Simulation summary

Task: estimate the r²SCAN result for NaCl-type InP.
Answer: DOS within ~0.2 eV of EF 0.483 states/eV per atom and mean carrier speed at the Fermi energy 7.120 10⁵ m/s

Task: estimate the vdW-DF-cx result for the (100) ordered W0.5Mo0.5 surface (space group Cmmm) (9.5 Å thick).
Answer: DOS within ~0.2 eV of EF 1.002 states/eV per atom

Task: estimate the MACE-MPA-0 (machine-learned potential) result for the (010) PdNiSi2 surface (space group P21/m) (5.1 Å thick).
Answer: surface energy σ 1.51 J m⁻²

Q: What does r²SCAN give for LuTaO4 (space group I41/amd)?
A: The CBM effective mass is 0.57 m_0.

Task: estimate the GGA-PBEsol result for P substituting for C (next to 3 Si and 1 Ta) in TaSiC2 (space group R3m) (1 in 14).
Answer: unit-cell parameter a 3.216 Å, length of lattice vector c 16.82 Å, mean dopant–neighbour distance over the 4 closest atoms 2.296 Å and lattice volume change on a per-atom basis 3.158 %

Task: estimate the HSE06@PBE result for InGaAlP3 (space group Cm).
Answer: calculated band-gap energy 2.24 eV

Q: What does GGA-PBEsol give for Nb-site Bi (Bi_Nb) in Ba3ZrNb2O9 (space group P-3m1) (with 25% bismuth)?
A: The unit-cell parameter a is 5.873 Å, the length of lattice vector c is 7.307 Å, the mean dopant–neighbour distance over the 6 closest atoms is 2.316 Å and the lattice volume change on a per-atom basis is 4.954 %.

Q: What does GGA-PBE give for a neutral N vacancy (V_N) in YInN2 (space group R-3m) (28-atom host supercell) (remark: doubtful)?
A: The total magnetization of the cell is 0.001 μB and the largest local magnetic moment (spin contribution) is 0.000 μB.

Task: estimate the MACE-MPA-0 (machine-learned potential) result for AgBiCr2O8 (space group I-4).
Answer: cell volume per atom 13.3 Å^3/atom
When it is measured, the volume is 12.94 Å³/atom (diffraction).

Q: What does LDA give for fcc Au?
A: The DOS within ~0.2 eV of EF is 0.289 states/eV per atom and the mean carrier speed at the Fermi energy is 13.21 10⁵ m/s.

Task: estimate the optB86b-vdW result for Sn3S2Se4 (space group Cm) (remark: doubtful: it includes the strain energy of another functional's geometry).
Answer: formation energy -0.43 eV/atom

Q: What does GGA-PBE give for Al2In2PAs2Sb (space group Pmm2)?
A: The formation energy is -0.28 eV/atom.

Q: What does HSE give for TiWCN (space group P3m1)?
A: The calculated band-gap energy is 0.00 eV.

Q: What does GGA-PBE give for a neutral In vacancy (V_In) (site 1 of 2) in In2GaAlO6 (space group R3) (40-atom host supercell)?
A: The total magnetization of the cell is 2.999 μB and the largest local magnetic moment (spin contribution) is 0.413 μB.

Q: What does GFN1-xTB (tight binding) give for GaAl5P6 (space group C2/m)?
A: The cell volume per atom is 17.7 Å^3/atom.

Task: estimate the LDA result for ZrTiP2Cl2 (space group Pm).
Answer: CBM effective mass 1.63 m_0